1. Hg2Be3S2Se3 (R3m): PBEsol theoretical energy band gap 0.00 eV
2. Pb2CdS3 (P-3m1, #164): LDA effective mass of electrons 0.23 m_e
3. half-Heusler ScPtSb (F-43m, #216): HSEsol theoretical direct band gap 1.100 eV
4. SnSiO4 (F-43m, #216): MACE-MPA-0+D3(BJ) (machine-learned potential) longitudinal wave speed cL in a polycrystal 7.284 km/s, polycrystalline transverse sound velocity 3.105 km/s, θD from the mean sound velocity 368.6 K
5. Pb2ZrSnO6 (Pmm2, #25), [100] axis strained uniaxially by -1.5%: SevenNet-0 (machine-learned potential) strain energy Es 2.022 meV per atom, uniaxial stress (tension positive) -2.926 GPa
6. SrV2As2 (P-3m1): LAK density of states within about 0.2 eV of the Fermi energy 0.425 states/eV per atom
7. CdGa2O4 (Fd-3m, #227), in the unit cell of CdIn2O4: PBE theoretical direct band gap 0.619 eV
8. SnHfSiO6 (P2): PBE lattice parameter a 5.635 angstrom, unit-cell edge length b 6.356 angstrom, c-axis lattice parameter 5.740 angstrom, volumetric mass density 3.811 g/cc, mean NN distance 1.770 angstrom
9. Cs2AlGaS4 (C2), +2.4% biaxial strain in the (001) plane: PBEsol (remark: doubtful) harmonic mean of the directional hole effective masses 2.410 m_e
10. RuO2 (P4_2/mnm, #136): LDA density of states within about 0.2 eV of the Fermi energy 0.571 states/eV per atom
11. WReS4, 2D sheet, under an in-plane biaxial strain of +1%: MS2 density of states within about 0.2 eV of the Fermi energy 0.491 states/eV per atom
12. AlTaO4 (Cmmm, #65), +2% biaxial strain parallel to (100), zero out-of-plane strain: GLLB-SC theoretical direct band gap 4.280 eV
13. cubic perovskite BaZrO3, [111] axis strained by +1.6%, remaining dimensions unchanged: HSEsol theoretical energy band gap 4.58 eV [observed: unstrained BaZrO3 (cubic perovskite, Pm-3m): band gap 5.3 eV]
14. ZnSnN2 (R3m): RPBE ΔHf 0.26 eV per atom
15. MgAl2 (Cmmm): r2SCAN density of states within about 0.4 eV of the Fermi energy 0.359 states/eV per atom, relative energy vs. I4/mmm ordering -8.968 meV per atom
16. Bi4S3Se3, 2D sheet: PBE ionization potential (IP) 6.17 eV
17. PbSnO2 (P4mm, #99), biaxially strained by +2.4% in the (001) plane: LDA strain energy Es 9.378 meV per atom, average in-plane stress (tensile positive) 3.561 GPa
18. cubic ReO3: MACE-MPA-0 (machine-learned potential) (remark: without LO-TO splitting) highest phonon wavenumber at q = 0 (without LO–TO splitting) 697 cm⁻¹
19. Cu3TeS3Cl (R3m, #160), biaxially strained by -2.4% in the (10-10) plane: PBE+D3(BJ) effective mass of electrons 0.35 m_e
20. TaVN2 (P3m1), -3% uniaxial strain along [0001], other dimensions held: LDA theoretical energy band gap 0.00 eV
21. RbNa5S6 (Amm2, #38), biaxially strained by +1.5% in the (010) plane: LDA harmonic mean of the directional hole effective masses 1.195 m_e, strain energy Es 1.223 meV per atom, average in-plane stress (tensile positive) 0.721 GPa
22. Ge2SiN4 (I-42d): LAK theoretical direct band gap 3.370 eV
23. Bi4AsO4I (C2/m, #12), [001] axis strained by +1.5%, remaining dimensions unchanged: PBEsol strain energy Es 1.465 meV per atom, uniaxial stress (tension positive) 1.551 GPa
24. Nb2O5 (Pmmn, #59): r2SCAN+rVV10 mean atomic volume 13.9 A^3/atom [observed: Nb2O5 (C2/c): volume 11.91 Å³/atom (diffraction)]